Benchmark for C5H5N2NaO4 (P-1)

Volume: calculated: r2SCAN+rVV10 10.24 Å³/atom | lab: 10.53 Å³/atom (93 K, diffraction)